We ran MACE-MPA-0 (machine-learned potential) on a silicon-for-indium substitution (SiIn) in trigonal ordered Ga0.5In0.5N (space group P3m1) (site fraction 1/9) and found that its substitution energy is -2.8 eV.
When Ga substituting for In (site 2 of 6) in In6PAs5 (space group P3m1) (1 in 24) is calculated with r2SCAN, the unit-cell parameter a is 4.283 Å, the c lattice constant is 20.96 Å, the mean dopant-site bond length (CN = 4) is 2.478 Å and the lattice volume change on a per-atom basis is -0.910 %.
We ran PBE on a neutral Si vacancy (site 4 of 4) in Ti3IrSi4 (space group Pm) (32-atom cell, from the pure elements) and found that its E_form is 1.5 eV.
When a silver-for-magnesium substitution (AgMg) (site 2 of 2) in hexagonal Mg6AlSn (space group P-6m2) (site fraction 1/18) is calculated with LDA (remark: doubtful: it includes the strain energy of another functional's geometry), the substitution energy is -0.1 eV.
When orthorhombic CaCdZn (space group Ima2) is calculated with PBE, the electronic density of states near the Fermi level (within about 0.4 eV) is 0.573 states/eV per atom.
We ran PBEsol on a neutral boron vacancy (VB) in a sheet of BN (boron nitride) (+1.6% in-plane biaxial strain, 32-atom supercell) and found that its vertical distance between the top and bottom atoms is 0.000 Å, its mean radial displacement of the defect's first coordination shell (positive outward) is 0.118 Å and its greatest distance moved by any host atom is 0.118 Å.
We ran HSE06 on the (100) facet of low cristobalite (silica) (film 5.1 angstroms in thickness) and found that its calculated lowest direct band-gap energy E_dir is 7.465 eV. In the lab, bulk SiO2 (P42/mnm) shows an optical gap of 8.75 eV (single crystal, 290 K, optical absorption threshold).
We ran PBEsol on a rhombohedral ScGaZnO4(11-20) slab (space group R3m) (film 4.9 angstroms in thickness) and found that its E_vac − E_CBM is 3.3 eV.